First-principles data

[DFT-PBE] alpha-Ga₂O₃ [R3̄c]: unit-cell parameter a = 5.066 Å, lattice parameter c = 13.64 Å, theoretical density = 6.159 g/cm³, average nearest-neighbor distance = 1.955 Å, shortest interatomic distance d_min = 1.955 Å [observed: a = 4.979, c = 13.429 Å (α (corundum type), 297 K, X-ray diffraction), density 6.44 g/cm³ (α, X-ray density)]
[DFT (r2SCAN)] ZnNaAs [P4/nmm]: unit-cell parameter a = 4.139 Å, lattice parameter c = 7.030 Å [observed: a = 4.176 Å]
[DFT-PBEsol] CoNi3Si8 [Cmmm], Ag substituting for Ni (site 1 of 2), 1 in 6: unit-cell parameter a = 7.721 Å, cell length b = 10.78 Å, lattice parameter c = 3.853 Å, average nearest-neighbor distance at the 8-coordinate dopant site = 2.491 Å, lattice volume change on a per-atom basis = 4.538 %
[DFT-PBE] CuW [P4/mmm]: unit-cell parameter a = 2.646 Å, lattice parameter c = 4.029 Å
[DFT-PBE] ordered In₀.₅Ga₀.₅P₀.₅Sb₀.₅ [P3m1], silicon-on-phosphorus substitution, doped with 11.1% silicon, biaxially strained by -2.4% in the ordered crystal's own (0001) plane: unit-cell parameter a = 4.187 Å, lattice parameter c = 7.172 Å, average nearest-neighbor distance at the 4-coordinate dopant site = 2.506 Å, lattice volume change on a per-atom basis = 0.472 %
[DFT-PBEsol] Al2AsSb [Cm]: unit-cell parameter a = 7.253 Å, cell length b = 4.188 Å, lattice parameter c = 7.272 Å, theoretical density = 3.996 g/cm³, average nearest-neighbor distance = 2.518 Å, average distance between As and its 4 nearest neighbours = 2.512 Å
[DFT-PBEsol] Al6As3SbP2 [Cm]: unit-cell parameter a = 6.962 Å, cell length b = 12.07 Å, lattice parameter c = 6.958 Å
[DFT-PBE] Ti₂ZrN₃ [I4/mmm]: unit-cell parameter a = 3.111 Å, lattice parameter c = 13.14 Å, theoretical density = 5.977 g/cm³, average nearest-neighbor distance = 2.102 Å, shortest interatomic distance d_min = 2.053 Å
[DFT (r2SCAN)] ordered Sc₀.₂₅Al₀.₇₅N [Pm3̄m]: unit-cell parameter a = 4.190 Å
[r²SCAN+D3(BJ)] ordered Hf₀.₅Zr₀.₅SeTe [P3̄m1]: unit-cell parameter a = 3.864 Å, lattice parameter c = 12.96 Å
[DFT-PBEsol] MgSiN₂ [R3m]: unit-cell parameter a = 3.075 Å, lattice parameter c = 15.90 Å
[DFT-PBE] Zr2AlN [P63/mmc], In substituting for Al, 1 in 8: unit-cell parameter a = 3.259 Å, lattice parameter c = 14.48 Å, average nearest-neighbor distance at the 12-coordinate dopant site = 3.151 Å, lattice volume change on a per-atom basis = 0.899 %
[DFT (LDA)] IrPt [R-3m]: unit-cell parameter a = 2.741 Å, lattice parameter c = 13.28 Å
[DFT-PBEsol] alpha-Ti, substitutional indium impurity, site fraction 1/36: unit-cell parameter a = 2.903 Å, lattice parameter c = 4.614 Å, average nearest-neighbor distance at the 12-coordinate dopant site = 2.902 Å, lattice volume change on a per-atom basis = 0.626 %
[DFT (r2SCAN)] ordered W₀.₇₅Mo₀.₂₅O₃ [Cm], nitrogen-on-oxygen substitution (site 6 of 7), with 4.17% nitrogen (remark: doubtful: the cells may differ in a second way, such as a distortion that only some of them made, so their differences needn't come from the stated change): unit-cell parameter a = 10.64 Å, cell length b = 10.64 Å, average distance from the impurity site to its closest neighbour = 1.905 Å, lattice volume change on a per-atom basis = -1.758 %
[DFT-PBEsol] SnIn₄S₈ [R3m]: unit-cell parameter a = 7.540 Å, lattice parameter c = 18.43 Å